Calculated properties

crystal & space group & system & theory & remark & result & expt. \\
\hline
GeO$_8$Si$_2$Sn & Pmmm & - & HSE06@PBE & - & computed E$_g$ 4.36 eV & - \\
CaO$_6$PbSn$_2$ & Amm2 & - & MACE-MPA-0 (machine-learned potential) & without LO-TO splitting & highest optical phonon frequency at Γ 722 cm⁻¹ & - \\
wurtzite aluminum phosphide & P6$_3$mc & - & GW (G0W0@PBE) & - & computed E$_g$ 2.76 eV & AlP (zincblende, F-43m): band gap = 2.43 eV (300 K, indirect) \\
PbVO2Se & P4/mmm & - & PET-OMat-S (machine-learned potential) & without LO-TO splitting & highest optical phonon frequency at Γ 376 cm⁻¹ & - \\
Ba2ZrTiO6 & P4/mmm & - & RPBE & - & formation energy -3.15 eV/atom & - \\
CdRbSb & P4/nmm & +2.4% (001) biaxial strain & r2SCAN & - & lattice constant a 5.050 Å; unit-cell edge length c 8.357 Å; crystal density 4.982 g/cm^3; mean distance to the closest neighbouring atom 3.259 Å; d$_{min}$(Cd–first shell) 3.007 Å; longest Cd–X distance (X = first-shell neighbor) 3.007 Å & unstrained CdRbSb (P4/nmm): a = 4.823 Å (single crystal, 100 K, single-crystal X-ray diffraction) \\
germanium phosphide & - & freestanding sheet, ε$_{biax}$ = +2.4% in plane & PBEsol & - & ionization energy 5.66 eV & - \\
Cd$_2$SeTe & P3m1 & -1.5% (0001) biaxial strain & r2SCAN & - & computed E$_g$ 0.61 eV & - \\
Cd$_2$HgS$_3$ & P6$_3$mc & - & MACE-MPA-0 (machine-learned potential) & - & formation energy -0.47 eV/atom & - \\
O$_6$SnSr$_2$Zr & I4/m & - & PBE & - & volume per atom 14.0 Å³ per atom & - \\
La2CrO4 & I4/mmm & - & AM05 & doubtful: it includes the strain energy of another functional's geometry & formation energy -2.81 eV/atom & - \\
MoS$_4$W & - & freestanding sheet, uniaxial ΔL/L$_0$ = -2% along the in-plane direction orthogonal to a shortest lattice vector & HSE06@PBE & - & computed minimum direct band gap 2.328 eV & - \\